DFT results

According to MACE-MPA-0 (machine-learned potential), VWCN (P3m1) has a formation enthalpy of -0.4 eV per atom.
According to DFT-PBE, tetragonal Ni$_{2}$LaB$_{2}$C (I4/mmm) has a formation enthalpy of -0.4 eV per atom.
According to PET-MAD-S 1.6 (machine-learned potential), tetragonal AlIn$_{2}$NAs$_{2}$ (I$\bar{4}$m2) has a formation enthalpy of -0.2 eV per atom.
According to DFT-r2SCAN, Hf2NbC2N (P3m1) has a formation enthalpy of -1.2 eV per atom.
According to DFT (LDA), tetragonal Al$_{5}$VTaTi (P4/mmm) (remark: doubtful: it includes the strain energy of another functional's geometry) has a formation enthalpy of -0.3 eV per atom.
According to DFT-r2SCAN, tetragonal Ga$_{3}$RhLa (I4mm) has a formation enthalpy of -0.8 eV per atom.
According to DFT-PBEsol, trigonal GaYN$_{2}$ (P3m1) has a formation enthalpy of -0.9 eV per atom.
According to r2SCAN+D3(BJ), cubic ZnLiN (F$\bar{4}$3m) has a formation enthalpy of -0.4 eV per atom. In experiments on it, the formation enthalpy is -137 kJ/mol (powder, high-temperature oxide melt drop solution calorimetry).